First-principles data

Q: What does PET-OMat-S (machine-learned potential) give for Cr6C5 (C2/m)?
A: The bulk modulus B is 206 GPa.

Task: estimate the r²SCAN result for Heusler Pd2LiGe.
Answer: bulk modulus B 135 GPa

Task: estimate the PET-OMat-S (machine-learned potential) result for Mg3S2Se (P3m1) (at 3 GPa).
Answer: bulk modulus B 63 GPa

Task: estimate the MACE-MPA-0 (machine-learned potential) result for In4Au (Ccce).
Answer: bulk modulus B 42 GPa

Task: estimate the PBE result for SnHfZn2O6 (R3).
Answer: bulk modulus B 123 GPa

Task: estimate the PET-MAD-S 1.6 (machine-learned potential) result for Sc2YP3 (P4/mmm).
Answer: bulk modulus B 91 GPa

Task: estimate the PET-OMat-S (machine-learned potential) result for Pt3CuAl4 (R3).
Answer: bulk modulus B 166 GPa

Task: estimate the MACE-MPA-0 (machine-learned potential) result for PdFeB2 (I-4m2).
Answer: bulk modulus B 221 GPa

Task: estimate the LDA result for Ga2InSb3 (I-4m2).
Answer: bulk modulus B 52 GPa

Q: What does r2SCAN+rVV10 give for metacinnabar (mercury(II) sulfide)?
A: The bulk modulus B is 61 GPa.
Measurements on HgS (cinnabar, P3121) find a bulk modulus of 19.4 GPa (powder, compressibility data).

Task: estimate the PET-OMat-S (machine-learned potential) result for MoZrHfN3 (P3m1).
Answer: bulk modulus B 247 GPa

Task: estimate the PBEsol+D3 result for ordered GaTe0.5Se0.5 (P3m1).
Answer: bulk modulus B 30 GPa

Q: What does PET-OMat-S (machine-learned potential) give for cadmium(II) telluride?
A: The bulk modulus B is 34 GPa.
As measured, CdTe (F-43m) has a bulk modulus of 42 GPa (zincblende).

Q: What does SevenNet-l3i5 (machine-learned potential) give for Ta2YLuO8 (C2)?
A: The bulk modulus B is 151 GPa.

Q: What does PBEsol give for ordered Mg0.5Zn0.5O (P3m1)?
A: The bulk modulus B is 133 GPa.

Q: What does PBE give for calcium metastannate (Pm-3m) (on the lattice of SrSnO3)?
A: The bulk modulus B is 126 GPa.
Experimentally, unstrained CaSnO3 (Pnma) has a bulk modulus of 167.2 GPa (powder, ultrasonic interferometry).

Task: estimate the PBE result for Heusler Zn2AgAu.
Answer: bulk modulus B 107 GPa

Q: What does PET-OMat-S (machine-learned potential) give for ordered Sn1.5Ge0.5C (Cm)?
A: The bulk modulus B is 79 GPa.

Task: estimate the PET-OMat-S+D3(BJ) (machine-learned potential) result for ordered Ge1.5Si1.5N4 (C2).
Answer: bulk modulus B 224 GPa

Q: What does PBEsol give for ordered InP0.5As0.5 (Pmn21)?
A: The bulk modulus B is 60 GPa.

Q: What does LDA give for cubic niobium(III) nitride (on the lattice of ZrN)?
A: The bulk modulus B is 202 GPa.
When unstrained NbN (Fm-3m) is measured, the bulk modulus is 348 GPa.

Task: estimate the PET-OMAD-S (machine-learned potential) result for VZrCN (R3m).
Answer: bulk modulus B 253 GPa

Q: What does PBE give for germanium(IV) oxide (P42/mnm) (on the lattice of TiO2)?
A: The bulk modulus B is 110 GPa.
In the lab, unstrained GeO2 (rutile, P42/mnm) shows a bulk modulus of 258 GPa (K' assumed 7).

Q: What does PBEsol give for Y3Ga2ScN6 (C2/m)?
A: The bulk modulus B is 182 GPa.